First-principles data

compound  space group  system  theory  remark  highest-frequency Γ mode without LO–TO splitting [1/cm]  experiment
Sn3MgO4  Amm2  under +3% shear between [010] and [100]  r²SCAN+rVV10  without LO-TO splitting  588  -
NbSnS2Se2  P-3m1  under biaxial strain of +2.4% in the (0001) plane, other dimensions fixed  rVV10  without LO-TO splitting  320  -
ZnS  R3m  +4.5% (0001) biaxial strain  DFT (r2SCAN)  without LO-TO splitting  329  unstrained ZnS (F-43m): highest zone-centre phonon = 276.9 cm⁻¹ (inelastic neutron scattering at room temperature)
hexagonal close-packed Ru  -  under uniaxial strain of +3% in the [0001] direction, other dimensions fixed  hybrid DFT (HSE06)  without LO-TO splitting  218  -
Ga3PN2  Cmc21  -  DFT (r2SCAN)  without LO-TO splitting  618  -
4H-Ge  P63/mmc  -  hybrid DFT (HSE06)  without LO-TO splitting  302  Ge (diamond, Fd-3m): highest zone-centre phonon = 300.7 cm⁻¹ (single crystal, 298 K, Raman scattering)
L21 CrCo2Al  -  -1% (001) biaxial strain  DFT (PBEsol)  without LO-TO splitting  369  -
NbNiIrPt  Pmmm  -  DFT (r2SCAN)  without LO-TO splitting  193  -
tetragonal AgGaS2  -  -1.5% [001] uniaxial strain  WC  without LO-TO splitting  358  unstrained AgGaS2 (I-42d): highest zone-centre phonon = 368.3 cm⁻¹ (E(TO) mode)
YIrGa5  P4/mmm  -  DFT (PBEsol)  without LO-TO splitting  244  -
LaPd2GeSi  I4mm  -  hybrid DFT (HSE06)  without LO-TO splitting  319  -
MgZn2SSe2  Imm2  -  DFT (PBEsol)  without LO-TO splitting  344  -